Crystal & Symmetry & Case & experimental value & Theory & Result \\
\hline
MgCdSe2 & #160 & - & - & r2SCAN+rVV10 & enthalpy of formation -1.08 eV per atom \\
KBeNbO4 & #173 & - & - & r2SCANh & theoretical smallest valence-to-conduction band separation at the same k-point 5.95 eV; theoretical density 3.15 g/cm^3; energy relative to competing phases 102 meV/atom \\
Co2MnSn & Fm-3m & - & - & r2SCAN & theoretical density 9.19 g/cm^3; E_coh per atom 4.12 eV per atom; density of states at the Fermi energy 0.38 per eV per atom \\
TiSe2 & #164 & - & - & PBE & enthalpy of formation -1.12 eV per atom \\
CsLiSe & P213 & - & - & HSE06 & theoretical band gap Eg 3.46 eV \\
Rb2Mn3O2(SeO3)2 & #5 & - & - & r2SCAN & enthalpy of formation -1.51 eV per atom \\
TeO2 & #14 & - & TeO2 (P41212): volume = 14.66 Å³/atom (diffraction) & r2SCAN & volume 16.1 A^3/atom \\
HeAlF3 & Pm-3m & gap: HSE06, wavelength: 157, thickness: 500 & - & an independent-particle absorption spectrum (r2SCAN+rVV10, shifted to HSE06's gap) & theoretical absorption onset relative to the band gap 0.83 eV; spread in the absorption edge across light polarizations 0.00 eV; α at λ = 157 nm 0.00 per μm; maximum theoretical power conversion efficiency (PCE) of a solar absorber layer 500 nm thick 0.0 %; index of refraction n for 157 nm light 1.42; double refraction for 157 nm light 0.000 \\